DFT results

With DFT (LDA), we obtain for trigonal InGa3N3Sb (P3m1, No. 156) a DOS near EF (about ±0.2 eV) of 0.127 states/eV per atom.
With LAK, we obtain for orthorhombic W2MoSi6 (Fmmm, No. 69) (remark: doubtful) a DOS near EF (about ±0.2 eV) of 0.063 states/eV per atom.
With DFT-PBEsol, we obtain for trigonal PtNiTe2 (P-3m1, No. 164) (+1.5% uniaxial strain along [1-100]) a DOS near EF (about ±0.2 eV) of 0.646 states/eV per atom.
Calculations on InGaPSb (R3m) (+1.5% uniaxial strain along [11-20]) with DFT-PBEsol yield a DOS near EF (about ±0.2 eV) of 0.146 states/eV per atom, a strain-induced change in total energy of 0.858 meV atom⁻¹ and a uniaxial normal stress (compression negative) of 0.759 GPa.
With DFT-PBEsol, we obtain for cubic ordered ZnTe0.75Se0.25 (Pm-3m, No. 221) a DOS near EF (about ±0.2 eV) of 0.453 states/eV per atom.
Calculations on Mo4N3 (I4/mmm) with DFT-PBEsol yield a DOS near EF (about ±0.2 eV) of 0.877 states/eV per atom.
Calculations on trigonal Cu2GaAl2 (P3m1, No. 156) with DFT-PBEsol yield a DOS near EF (about ±0.2 eV) of 0.314 states/eV per atom.
With DFT-PBE, we obtain for KAuO2 (P-3m1) a DOS near EF (about ±0.2 eV) of 0.496 states/eV per atom and a Fermi-surface average of vF of 2.606 10⁵ m/s.
Calculations on ScFeO3 (R3c) with r²SCAN+rVV10 yield a DOS near EF (about ±0.2 eV) of 0.336 states/eV per atom, a near-EF spin polarization of -34.55 % and a largest atomic spin magnetic moment of 4.023 μB. Measurements on ScFeO3 (R3c) find an ordered moment of 3.71 μB (for Fe, 5 K, neutron powder diffraction).
With DFT-PBEsol, we obtain for rhombohedral CaMgGe2Si2 (R3m, No. 160) (-4.5% uniaxial strain along [1-100], other dimensions held) a DOS near EF (about ±0.2 eV) of 0.224 states/eV per atom, a strain-induced change in total energy of 17.59 meV atom⁻¹ and a uniaxial normal stress (compression negative) of -6.138 GPa.
With DFT-PBE, we obtain for dhcp Pd (P6_3/mmc, No. 194) a DOS near EF (about ±0.2 eV) of 2.275 states/eV per atom and a Fermi-surface average of vF of 2.237 10⁵ m/s.
Calculations on MgAg2Cd (Fm-3m) with DFT-r2SCAN yield a DOS near EF (about ±0.2 eV) of 0.254 states/eV per atom and a Fermi-surface average of vF of 14.29 10⁵ m/s.
Calculations on CuS2 (Pnnm) with PBE+D3(BJ) yield a DOS near EF (about ±0.2 eV) of 0.422 states/eV per atom.
With rSCAN, we obtain for L12 TiPt3 (Pm-3m) (remark: doubtful) a DOS near EF (about ±0.2 eV) of 0.317 states/eV per atom and a Fermi-surface average of vF of 2.867 10⁵ m/s.
With WC, we obtain for rhombohedral CoNiO4 (R-3m, No. 166) (-4.5% uniaxial strain along [11-20]) a DOS near EF (about ±0.2 eV) of 0.369 states/eV per atom, a near-EF spin polarization of -75.11 % and a largest atomic spin magnetic moment of 0.765 μB.
With DFT-r2SCAN, we obtain for fluorite-type CoSi2 (Fm-3m, No. 225) (at 5 GPa) a DOS near EF (about ±0.2 eV) of 0.313 states/eV per atom, a Fermi-surface average of vF of 8.007 10⁵ m/s and a temperature of fusion (T_fus) of 1988 K. As measured, CoSi2 (Fm-3m) at ambient pressure has a melting point of 1599 K.
With DFT-PBEsol, we obtain for ScVSi2 (Pmma) (at 5 GPa) a DOS near EF (about ±0.2 eV) of 0.884 states/eV per atom.
Calculations on FePt (Pm-3m) with DFT-r2SCAN (remark: not the ground state) yield a DOS near EF (about ±0.2 eV) of 1.075 states/eV per atom, a near-EF spin polarization of -74.12 % and a largest atomic spin magnetic moment of 3.279 μB. As measured, FePt (chemically ordered) has an ordered moment of 2.8 μB (for Fe, neutron diffraction).
With revPBE, we obtain for MoRu2Al (Fm-3m) a DOS near EF (about ±0.2 eV) of 0.986 states/eV per atom and a Fermi-surface average of vF of 2.319 10⁵ m/s.
Calculations on tetragonal Au2CuIn (P4/mmm, No. 123) (+3% biaxial strain in the (001) plane) with DFT-PBEsol yield a DOS near EF (about ±0.2 eV) of 0.296 states/eV per atom and a Fermi-surface average of vF of 11.47 10⁵ m/s.
Calculations on orthorhombic InSbSeTe2 (Imm2, No. 44) (+1.2% biaxial strain in the (001) plane) with DFT-PBEsol yield a DOS near EF (about ±0.2 eV) of 0.440 states/eV per atom, a strain-induced change in total energy of 2.163 meV atom⁻¹ and a mean in-plane stress (negative in compression) of 1.009 GPa.
With PW91, we obtain for hexagonal ordered Ta0.5Nb0.5Co3 (P-6m2, No. 187) a DOS near EF (about ±0.2 eV) of 0.975 states/eV per atom.
With DFT-PBEsol, we obtain for CoPt2Ni3 (Cm) (+1.6% biaxial strain in the (100) plane) a DOS near EF (about ±0.2 eV) of 1.326 states/eV per atom, a near-EF spin polarization of -68.05 %, a largest atomic spin magnetic moment of 1.877 μB, a strain-induced change in total energy of 5.662 meV atom⁻¹ and a mean in-plane stress (negative in compression) of 4.349 GPa.
With DFT (LDA), we obtain for tetragonal PdPb2 (I4/mcm, No. 140) (+3% biaxial strain in the (001) plane) a DOS near EF (about ±0.2 eV) of 0.540 states/eV per atom.
With LAK, we obtain for rhombohedral PbGe2C (R3m, No. 160) (-1.6% biaxial strain in the (11-20) plane) a DOS near EF (about ±0.2 eV) of 0.056 states/eV per atom.
With DFT-PBEsol, we obtain for monoclinic CoPdSi2 (P2_1, No. 4) (+2.4% uniaxial strain along [100], other dimensions held) a DOS near EF (about ±0.2 eV) of 0.436 states/eV per atom, a strain-induced change in total energy of 5.547 meV atom⁻¹ and a uniaxial normal stress (compression negative) of 5.776 GPa.
With DFT-PBE, we obtain for Ti2NbN3 (P-3m1) a DOS near EF (about ±0.2 eV) of 0.441 states/eV per atom.
With DFT-r2SCAN, we obtain for orthorhombic TiNbO4 (Cmmm, No. 65) (-1.5% uniaxial strain along [100]) a DOS near EF (about ±0.2 eV) of 0.575 states/eV per atom, a strain-induced change in total energy of 3.667 meV atom⁻¹ and a uniaxial normal stress (compression negative) of -7.089 GPa.
With SCAN, we obtain for cubic ScRh (Pm-3m, No. 221) (on the lattice of YRh) a DOS near EF (about ±0.2 eV) of 0.449 states/eV per atom.
With DFT-PBE, we obtain for orthorhombic TiTaO4 (Cmmm, No. 65) (-1% uniaxial strain along [010]) a DOS near EF (about ±0.2 eV) of 0.528 states/eV per atom, a near-EF spin polarization of 58.52 %, a largest atomic spin magnetic moment of 0.509 μB, a strain-induced change in total energy of 1.296 meV atom⁻¹ and a uniaxial normal stress (compression negative) of -3.327 GPa.
With DFT-PBEsol, we obtain for tetragonal Fe6PtCu (P4/mmm, No. 123) (on the lattice of Fe6PtAu) a DOS near EF (about ±0.2 eV) of 1.072 states/eV per atom, a near-EF spin polarization of -63.41 % and a largest atomic spin magnetic moment of 2.740 μB.
With rev-vdW-DF2, we obtain for a sheet of SnSTe (on the lattice of MoSTe) a DOS near EF (about ±0.2 eV) of 0.735 states/eV per atom.